- K2NaZrOF5 (space group I4mm): r2SCAN calculated electronic band gap 5.7 eV
- MgPb3S4 (space group C2/m), +2% biaxial strain in the (001) plane, other dimensions held: rSCAN hole effective mass mh* harmonically averaged over directions 0.272 m_e
- BeMg3S4 (space group I-42m): GLLB-SC me* 0.46 m_e
- MgCdScN (space group P2/m): PET-OMAD-S (machine-learned potential) mean atomic volume 18 Å3/atom
- FeIr3 (space group Pm-3m), +0.75% (111) biaxial strain: r2SCAN net spin moment 0.0 μB per atom
- Sc4SiO8 (space group C2/m): PBEsol me* 2.34 m_e
- Mg2CdSe2Te (space group Cmc21): r2SCAN enthalpy of formation -1.1 eV/atom
- TiWNbC3 (space group P3m1): PBEsol mean atomic volume 10 Å3/atom
- BiSeBr (space group P63mc): HSE06+D3 elastic stiffness coefficient c33 12.86 GPa, elastic stiffness coefficient c44 4.78 GPa, isotropic Poisson ratio (VRH) 0.249
- YRh3B2 (space group P6/mmm): LDA electronic DOS in a window of about ±0.2 eV centered on the Fermi energy 0.401 states/eV per atom
- RuO4 (space group I-42m): r2SCAN+D3(BJ) B0 15 GPa
- NbS2 (space group P-6m2): r2SCAN+D3(BJ) lattice parameter a 3.330 Å, cell length c 24.01 Å, crystal density 4.524 g/cm^3, average nearest-neighbor distance 2.470 Å, minimum first-shell coordination distance d_min of S 2.467 Å, longest center-to-vertex distance in the S coordination polyhedron 2.473 Å [experiment: NbS2 (P-6m2): a = 3.31 Å (film, 1 layer); NbS2 (phase not stated): density 4.6 g/cm³]